DFT results

formula & symmetry & system & lab value & method & remark & result \\
\hline
Rb2YTe2F & Cmmm & - & - & PBEsol & doubtful & m$_e$* 0.32 m0 \\
alpha-titanium & - & - & C13 = 69 GPa (α, hexagonal close-packed, single crystal, 298 K, adiabatic), C33 = 181 GPa (α (hcp), single crystal, 298 K), C44 = 46.7 GPa (hexagonal, single crystal, 293 K), Poisson's ratio = 0.321 (hcp), longitudinal speed of sound = 6070 m/s, or 6.07 km/s (298 K), transverse speed of sound = 3125 m/s (298 K) & r2SCAN & - & single-crystal elastic constant C13 76.50 GPa; single-crystal elastic constant C33 197.9 GPa; single-crystal elastic constant C44 51.02 GPa; polycrystalline Poisson's ratio ν (Hill average) 0.308; polycrystalline longitudinal sound velocity 6.374 km s⁻¹; polycrystalline shear wave velocity 3.356 km s⁻¹ \\
MoP & P-6m2 & -3% biaxial strain in the (10-10) plane & unstrained MoP (P-6m2): volume = 14.35 Å³/atom (diffraction) & PET-OMAD-S (machine-learned potential) & - & V/N 13.7 Å³/atom \\
Mo$_2$HfN$_3$ & Cm & - & - & PBE & - & V/N 10.7 Å³/atom \\
Ru$_2$AgNi & P4mm & with the lattice vectors of NiAgCu$_2$ & - & PBE & - & in-plane ρλ product 4.837 10⁻¹⁶ Ω m²; c-axis resistivity–mean free path product 11.39 10⁻¹⁶ Ω m² \\
Ge$_2$As$_2$Te$_5$ & P$\bar{3}$m1 & +1.6% biaxial (0001) strain at constant perpendicular cell length & - & rSCAN & doubtful: the gap is so narrow that the bands may be inverted & m$_e$* 0.07 m0 \\
Nb$_3$Hf$_3$Si$_2$ & R32 & - & - & PBEsol & - & E$_f$ -0.32 eV per atom \\
InNaTe$_2$ & I4/mcm & - & volume = 31.53 Å³/atom (diffraction) & PET-OMat-S (machine-learned potential) & - & V/N 32.3 Å³/atom \\